MnGe4Se2Te3 (I4mm), -1% uniaxial strain along [001]
functional: PBE
largest atomic spin magnetic moment: 4.230 μ_B
tension-positive uniaxial stress: -0.793 GPa

orthorhombic MnNi2B2O6 (Pnnm)
functional: PBE+U
largest atomic spin magnetic moment: 4.620 μ_B

monoclinic Cr2Si2O7 (C2/m)
functional: PBE+U
largest atomic spin magnetic moment: 2.940 μ_B

Rb2Co3SnF12 (R-3m)
functional: PBE+U
largest atomic spin magnetic moment: 2.800 μ_B

rhombohedral CoTiO3 (R-3), (10-10) biaxial strain, ε = +3%
functional: PBE
largest atomic spin magnetic moment: 2.458 μ_B
elastic strain energy: 14.59 meV atom⁻¹
average in-plane stress (tensile positive): 7.377 GPa
measured: unstrained CoTiO3 (ilmenite, R-3): ordered moment = 3.08 μB (for Co, 1.5 K, neutron powder diffraction)

monoclinic Ca3CoGe2O8 (C2/c)
functional: r2SCAN
largest atomic spin magnetic moment: 2.700 μ_B

Na2CrGe3O9 (P1)
functional: PBE+U
largest atomic spin magnetic moment: 2.160 μ_B

tetragonal BaFe2Ta2O9 (I4/mmm)
functional: PBE+U
largest atomic spin magnetic moment: 4.220 μ_B

alpha-LiFePO4
functional: HSE06
remark: not the ground state
largest atomic spin magnetic moment: 3.700 μ_B
measured: ordered moment = 4.09 μB (olivine, orthorhombic, for Fe, quoted from earlier work)

monoclinic Ba5Cr5O14 (C2/m)
functional: r2SCAN
largest atomic spin magnetic moment: 2.760 μ_B
measured: Ba5Cr5O14 (5-layer polytype, P-3m1): ordered moment = 2.1 μB (for Cr, 5 K, neutron powder diffraction)

hexagonal MoVSe4 (P-6m2)
functional: r2SCAN
largest atomic spin magnetic moment: 1.067 μ_B

monoclinic Na2NiV3O10 (Pm)
functional: r2SCAN
largest atomic spin magnetic moment: 1.750 μ_B